Compound, Space group, System, Theory, Atomic volume [A^3/atom], experiment
Ti4Rh4AsP3, P-43m, -, DFT (LDA), 15.4, -
C2N4O4S3, C2/c, -, r2SCAN+D3(BJ)-ATM, 15.1, "volume 15.61 Å³/atom (293 K, diffraction)"
Zr2Sn2S7Se, Cm, -, DFT (PBEsol), 23.4, -
SnPd2Te3Se3, P3m1, -, DFT (r2SCAN), 25.1, -
WMoO6, R3m, -0.5% biaxial strain in the (0001) plane, DFT (PBEsol), 13.9, -
Hf3Ti3CoSeS, P-6, -, DFT (LDA), 15.5, -
Hf5RhNi4, P4/mmm, -, DFT (r2SCAN), 16.0, -
Cu3Se2, R32, at 12 GPa, hybrid DFT (HSE06), 15.1, Cu3Se2 (P-421m) at ambient pressure: volume 17.56 Å³/atom (diffraction)
Mn2Ni2PdCu, I4/mmm, I4/mmm order with 56% unlike pairs, PET-OMat-S (machine-learned potential), 12.8, -
Ti6O, P-31m, "biaxial ε_∥ = -2.4%, (11-20) plane", hybrid DFT (HSE06), 14.6, unstrained Ti6O (P-31m): volume 15.43 Å³/atom (diffraction)
BaPb2, Pnma, -, r2SCAN+SOC, 38.4, -
AgZnNbO4, I-4, "biaxial ε_∥ = +0.75%, (001) plane", SG4, 16.4, -